Simulation summary

r2SCAN+rVV10 predicts that orthorhombic Hf5IrNi2 (#69) has a density of states within about 0.4 eV of the Fermi level of 0.922 states/eV per atom.

r2SCAN meta-GGA predicts that the (100) surface of VRuGa (I4mm) (10.5 Å film) has a surface energy of 2.43 J/m2.

r2SCAN+SOC gives a neutral Bi vacancy in Pt2BiSb (P-6m2) (32-atom cell, from the pure elements) (remark: doubtful: it includes the strain energy of another functional's geometry) a formation energy of 1.72 eV.

DD-RSH-CAM gives FrKAu4P2 (I-4m2) a computed widest gap near the Fermi level of 1.844 eV and a computed gap between filled and empty levels of 1.844 eV.

SCAN+rVV10 predicts that CaHCl2 (P-1) has a computed widest gap near the Fermi level of 6.387 eV and a computed gap between filled and empty levels of 6.387 eV.

r2SCAN meta-GGA gives trigonal Cl6CsInV (11-20) (#149) (thickness t = 6.5 Å) (remark: not the ground state) a largest spin moment on one atom of 2.489 μB.

SevenNet-0 (machine-learned potential) gives monoclinic La2O6ScY (#14) a lowest optical phonon at the zone centre (negative if imaginary) of 70.90 cm⁻¹.

MACE-MPA-0 (machine-learned potential) predicts that orthorhombic Pt5Ta (0 1 0) (#65) (thickness t = 17.7 Å) has a surface energy of 1.54 J/m2.

GW (G0W0@PBE) predicts that palladium at the tin position (6-fold site) in monoclinic O4Sn3 (#14) (1/12 substitution) has a computed widest gap near the Fermi level of 1.757 eV and a computed gap between filled and empty levels of 1.757 eV. Measurements on O4Sn3 (P21/c) find a band gap of 2.61 eV (nanostructure, diffuse reflectance).

SevenNet-0+D3(BJ) (machine-learned potential) predicts that cubic F6ReSr (0 0 1) (#225) (thickness t = 13.0 Å) has a surface energy of 0.34 J/m2.

r2SCAN meta-GGA gives Ba4H4Se4I3Br (Cm) a formation energy of -1.47 eV/atom.

HSE06 hybrid DFT gives Ti4CuZn (P4/mmm) a density of states within about 0.2 eV of the Fermi level of 0.477 states/eV per atom.

DFT (PBEsol) gives Pt8ZnCd5Al2 (Amm2) a volume of 15.8 Å³/atom.

DFT (PBEsol) predicts that AgAu3Sn (C2/c) has a lattice constant a of 5.047 Å, a lattice constant b of 14.77 Å, a lattice constant c of 5.085 Å, a density of 15.03 g/cm³, a mean distance to the nearest neighbour of 2.901 Å and a β of the conventional cell of 107.7 °.

HSE06 hybrid DFT gives tetragonal AgAu4Pd4 (1 0 0) (#139) (thickness t = 12.7 Å) a work function of 5.04 eV.

r2SCAN meta-GGA predicts that orthorhombic MoSiZr (1 0 0) (#62) (thickness t = 13.9 Å) has a work function of 3.01 eV.

PET-OMAD-S (machine-learned potential) predicts that the (10-11) surface of V2WMo2 (R-3m) (10.8 Å film) has a surface energy of 3.36 J/m2.

HSE06 hybrid DFT gives Pb substituting for Sn in HfZrSn (P4/nmm) (1 in 8) (remark: doubtful: it includes the strain energy of another functional's geometry) a substitution energy of 0.73 eV.

HSE06 hybrid DFT gives Y substituting for La (site 1 of 2) in La2CoSi (R3m) (1 in 14) a density of states within about 0.4 eV of the Fermi level of 0.586 states/eV per atom.

r2SCAN meta-GGA predicts that lithium at the aluminum position in β-Al2O5Ti (#63) (1/12 substitution) (remark: doubtful: the moment doesn't fit the electron count, so bands are partly filled on this k-mesh) has a net spin moment of the cell of 1.889 μB and a largest spin moment on one atom of 0.616 μB.

PBEsol+DMFT gives the (001) surface of FeRh4 (I4/mmm) (9.2 Å film) (remark: not the ground state) a largest lasting moment of a d shell in the paramagnet of 2.307 μB and a largest instantaneous moment of a d shell of 2.675 μB.

DFT-LDA gives monoclinic O3OsSr (0 0 1) (#12) (thickness t = 4.1 Å) (remark: doubtful: the gap is so narrow that the bands may be crossed or inverted) a computed smallest direct gap of 0.089 eV.

HSE03 gives B1 OZn a computed smallest direct gap of 3.620 eV. When OZn (P63mc) is measured, the band gap is 3.2 eV (300 K).

r2SCAN meta-GGA predicts that orthorhombic Au6MgZn5 (#71) has a lattice constant a of 4.455 Å, a lattice constant b of 6.481 Å, a lattice constant c of 13.21 Å, a density of 13.35 g/cm³, a mean distance to the nearest neighbour of 2.710 Å and a shortest distance between two atoms of 2.700 Å.

optB86b-vdW predicts that hexagonal Ir2NiSi3Ti3 (#189) has a computed band gap of 0.00 eV.

r2SCAN+rVV10 predicts that ruthenium at the iron position (site 2 of 2) in triclinic FeLiO3 (#1) (1/6 substitution) (remark: not the ground state) has a net spin moment of the cell of 16 μB and a largest spin moment on one atom of 2.268 μB.

rMS-RPBEl gives orthorhombic Au4Si (0 0 1) (#20) (thickness t = 11.7 Å) a work function of 4.82 eV.

r2SCAN meta-GGA predicts that RuPdZnGa (F-43m) has a density of states within about 0.2 eV of the Fermi level of 0.331 states/eV per atom and a mean Fermi velocity of 6.529 10⁵ m/s.

TM predicts that a substitutional selenium dopant in diamond cubic Sn (1/32 substitution) (remark: doubtful: the average over energy may be far from the value at the Fermi level itself, and can even change the other way) has a density of states within about 0.4 eV of the Fermi level of 0.203 states/eV per atom.

HSE06 hybrid DFT gives orthorhombic CdIr8Mg5Si2 (#38) a volume of 14.2 Å³/atom.

optB86b-vdW predicts that NbPdGa (I4mm) (remark: doubtful: it includes the strain energy of another functional's geometry) has a formation energy of -0.45 eV/atom.

WC gives monoclinic AsKLiRb (#11) (remark: doubtful: it includes the strain energy of another functional's geometry) a formation energy of -0.44 eV/atom.